DFT results

Within rMS-RPBEl, cubic nickel monogermanide (space group P2₁3) is found to have a formation energy from the elements of -0.2 eV atom⁻¹.

Within r2SCAN meta-GGA, orthorhombic B₂C₂Mg (space group Pnnm) (at 5 GPa) is found to have a longest Mg–X distance (X = first-shell neighbor) of 2.409 Å and a volumetric change of -3.699 %.

Within DFT (PBEsol), trigonal IrKS₂ (space group P-3m1) is found to have an electron effective mass m* of 0.43 m₀.

cubic AuPd₂Sn (space group Fm-3m) was studied in DFT (PBEsol), where its volume equals 16 Å3/atom.

Within HSE06 hybrid DFT, hexagonal-diamond Ge (space group P63/mmc) (started as lonsdaleite) (remark: doubtful: it includes the strain energy of another functional's geometry) is found to have a total energy with respect to the diamond structure of 15.56 meV per atom.

Within HSE06 hybrid DFT, trigonal Al₈N₅P₃ (space group P3m1) (with the lattice vectors of Ga₈N₅P₃) is found to have an average DOS within approximately ±0.4 eV of the Fermi level of 0.019 states/eV per atom.

Within DFT (PBEsol), tetragonal scheelite bismuth orthovanadate is found to have a static dielectric constant κ of 52. When BiVO4 (monoclinic scheelite) is measured, the static permittivity is 68 (ceramic, at microwave frequency).

SrN3Cl (space group P21/m) was studied in DFT (PBEsol), where its volume equals 16 Å3/atom.

Within DFT-LDA, trigonal CSe₂TaV (space group P3m1) (-0.75% isotropic strain within the (11-20) plane) is found to have an average DOS within approximately ±0.2 eV of the Fermi level of 0.198 states/eV per atom, an elastic strain energy of 1.097 meV per atom and an average of the two in-plane principal stresses (tension taken as positive) of -1.491 GPa.

trigonal Hf₄SSe₇ (space group P3m1) was studied in HSE06+D3(BJ), where its computed min. direct gap equals 2.079 eV.

TaMoPt2 (space group Cmmm) was studied in DFT (PBEsol), where its isotropic Poisson ratio (VRH) equals 0.284, its longitudinal sound velocity v_l (polycrystalline) equals 5.160 km s⁻¹, its shear sound speed (polycrystalline) equals 2.836 km s⁻¹ and its elastic Debye temperature θ_D equals 378.3 K.

trigonal Nb₂PtS₄Se₂ (space group P3m1) was studied in rVV10, where its average DOS within approximately ±0.2 eV of the Fermi level equals 0.536 states/eV per atom, its polycrystalline shear modulus in the Voigt-Reuss-Hill approximation equals 26.41 GPa, its Young's modulus E in the Hill approximation equals 66.36 GPa, its single-crystal elastic constant C11 equals 135.1 GPa, its single-crystal elastic constant C12 equals 36.83 GPa and its single-crystal elastic constant C13 equals 19.71 GPa.

Within rigid-ion Morse (force field), Mg2Zn2SnSiO8 (space group C2/m) is found to have a polycrystalline shear modulus in the Voigt-Reuss-Hill approximation of 71.16 GPa, a Young's modulus E in the Hill approximation of 185.3 GPa, an isotropic Poisson ratio (VRH) of 0.302, a longitudinal sound velocity v_l (polycrystalline) of 7.074 km s⁻¹, a shear sound speed (polycrystalline) of 3.766 km s⁻¹ and an elastic Debye temperature θ_D of 567.9 K.

InAl3SbAs3 (space group P3m1) (+3% biaxial strain in the (10-10) plane, other dimensions held) was studied in HSE06 hybrid DFT, where its frequency of the lowest Γ-point optical mode (negative values denote imaginary frequencies) equals 44.47 cm⁻¹.

monoclinic Hf₂S₂Se₄Zr (space group C2/m) (-3% isotropic strain within the (001) plane) was studied in r2SCAN+D3(BJ) (remark: without LO-TO splitting), where its maximum zone-center phonon frequency (no LO-TO splitting) equals 320 cm⁻¹.

cubic BiMn₄Pt₄Sb₃ (space group P-43m) was studied in r2SCAN meta-GGA, where its single-crystal elastic constant C44 equals 40.82 GPa, its maximum site-projected spin moment equals 4.254 μB, its isotropic Poisson ratio (VRH) equals 0.368, its longitudinal sound velocity v_l (polycrystalline) equals 3.830 km s⁻¹, its shear sound speed (polycrystalline) equals 1.752 km s⁻¹ and its elastic Debye temperature θ_D equals 215.2 K.

rhombohedral S₂Se₂TeZn₅ (space group R3m) (+1.5% isotropic strain within the (10-10) plane) was studied in HSE06 hybrid DFT, where its computed electronic band gap equals 1.0 eV.

cubic AuInLiY (space group F-43m) was studied in vdW-DF, where its formation energy from the elements equals -0.6 eV atom⁻¹.

Within DFT-LDA, monoclinic Ge₄O₉Zn (space group C2) (remark: doubtful: it includes the strain energy of another functional's geometry) is found to have a formation energy from the elements of -1.8 eV atom⁻¹.

Within PBEsol+SOC, rhombohedral LaFeO3 (space group R-3c) (-2% uniaxial strain along [0001]) is found to have a magnetic moment per atom of 0.7 μ_B/atom. Measurements on unstrained LaFeO3 (orthorhombic perovskite, Pnma) find a saturation moment per atom of 0.0088 μB (single crystal, in a saturating field, weak ferromagnetic moment of canted antiferromagnet).

Within HISS, tetragonal C₂SiTa₂Zr (space group I4mm) is found to have a volume of 14 Å3/atom.

CaAl2As2 (space group R-3m) was studied in DFT-LDA, where its formation energy from the elements equals -0.7 eV atom⁻¹.

monoclinic Cu₂MgSn₂ (space group C2/m) was studied in AM05, where its average DOS within approximately ±0.2 eV of the Fermi level equals 0.298 states/eV per atom.

Within vdW-DF-cx, trigonal Hf₂N₂S (space group P-3m1) (+2.25% strain applied along the [0001] axis) is found to have a computed electronic band gap of 0.8 eV.

Within mBEEF, tetragonal Al₂CuTi (space group P4/mmm) is found to have an average DOS within approximately ±0.2 eV of the Fermi level of 0.451 states/eV per atom and an average Fermi velocity of 4.751 10⁵ m/s.

trigonal S₂Se₄Sn₂V (space group P3m1) (with the lattice vectors of TaSn₂S₂Se₄) was studied in MS-B86bl, where its computed electronic band gap equals 0.0 eV.

trigonal CGaNSi (space group P3m1) was studied in r2SCAN meta-GGA, where its single-crystal elastic constant C33 equals 513.3 GPa, its single-crystal elastic constant C44 equals 122.3 GPa, its isotropic Poisson ratio (VRH) equals 0.208, its Vickers hardness (empirical model) equals 23.00 GPa, its longitudinal sound velocity v_l (polycrystalline) equals 9.309 km s⁻¹ and its shear sound speed (polycrystalline) equals 5.652 km s⁻¹.

rhombohedral GeY₂ (space group R-3m) was studied in mBEEF, where its volume equals 31 Å3/atom.

Ag2ZnSiS2Se2 (space group C2) was studied in r2SCAN meta-GGA, where its harmonic average of the effective mass of holes over crystal directions equals 1.028 m₀ and its highest Γ-point phonon frequency of the simulation cell equals 491.7 cm⁻¹.

Within EAM (force field), orthorhombic AlCu₅ (space group Cmmm) (with the lattice vectors of Ni₅Al) is found to have a frequency of the lowest Γ-point optical mode (negative values denote imaginary frequencies) of 160.5 cm⁻¹.

trigonal Al₂CaCu₂Sc (space group P-3m1) was studied in LAK, where its average DOS within approximately ±0.2 eV of the Fermi level equals 0.429 states/eV per atom.

monoclinic potassium nitrite (space group Cm) was studied in DFT-LDA, where its volume equals 17 Å3/atom. When KNO2 (Cm) is measured, the volume is 18.41 Å³/atom (diffraction).